Simulation summary

Within DFT (PBE), WHfO<sub>4</sub> (space group No. 187) (remark: doubtful) is found to have a density of states within about 0.2 eV of the Fermi level of 0.095 states/eV per atom. Within DFT (PBE), NaMnO2 (space group P-1) (at 4.5 GPa) is found to have a volume of 10.7 Å³ per atom. Measurements on NaMnO2 (C2/m) at ambient pressure find a volume of 10.70 Å³/atom (diffraction). Within DFT-LDA, ZrTiN2 (space group P4/mmm) is found to have a density of states within about 0.2 eV of the Fermi level of 0.401 states/eV per atom and an energy relative to the P3m1 structure of 37.83 meV/atom. Within SevenNet-0 (machine-learned potential), RuNi<sub>2</sub>Si<sub>6</sub> (space group No. 164) is found to have a shear modulus (Hill average) of 12.26 GPa, a Young's modulus (Hill average) of 35.81 GPa, an elastic constant C11 of 163.5 GPa, an elastic constant C12 of 141.1 GPa, an elastic constant C13 of 142.8 GPa and an elastic constant C33 of 202.4 GPa. Within SCAN, Al<sub>3</sub>NPAs (space group No. 44) is found to have a mean electron mass of 0.20 electron masses. Si<sub>3</sub>Ge<sub>2</sub>Sn (space group No. 44) was studied in GW (G0W0@PBE), where its calculated smallest direct gap equals 0.673 eV. In<sub>2</sub>GaSeS<sub>3</sub> (space group No. 156) (at 4.5 gigapascals) was studied in PBE+D3(BJ), where its volume equals 22.5 Å³ per atom. Li<sub>2</sub>Ce (space group No. 227) was studied in SevenNet-l3i5 (machine-learned potential), where its shear modulus (Hill average) equals 5.94 GPa, its Young's modulus (Hill average) equals 16.14 GPa, its elastic constant C11 equals 27.50 GPa, its elastic constant C12 equals 14.92 GPa and its elastic constant C44 equals 5.72 GPa. Within DFT (PBE), Mn<sub>3</sub>Co<sub>3</sub>Pt<sub>2</sub> (space group No. 115) (uniaxially strained by +0.5% along [001]) is found to have a calculated band gap of 0.00 eV. V<sub>2</sub>SiN<sub>2</sub>S<sub>2</sub> (space group No. 187) ((0001) biaxial strain, ε = -1.6%) was studied in r²SCAN+rVV10, where its energy relative to the unstrained cell equals 10.27 meV/atom and its mean in-plane stress, positive in tension equals -9.149 GPa. TaVN2 (space group P3m1) (-1% biaxial strain in the (0001) plane) was studied in DFT (PBE), where its lattice constant a equals 3.063 Å, its lattice constant c equals 5.812 Å, its density equals 9.136 g/cm³, its mean distance to the nearest neighbour equals 1.906 Å, its shortest distance from Ta to its first shell of neighbours equals 2.010 Å and its longest distance from Ta to its first shell of neighbours equals 2.125 Å. Within PBE+D3(BJ), TaS<sub>2</sub> (space group No. 166) (under biaxial strain of -1.5% in the (0001) plane, other dimensions fixed) is found to have a density of states within about 0.2 eV of the Fermi level of 0.444 states/eV per atom, an energy relative to the unstrained cell of 6.059 meV/atom and a mean in-plane stress, positive in tension of -3.401 GPa.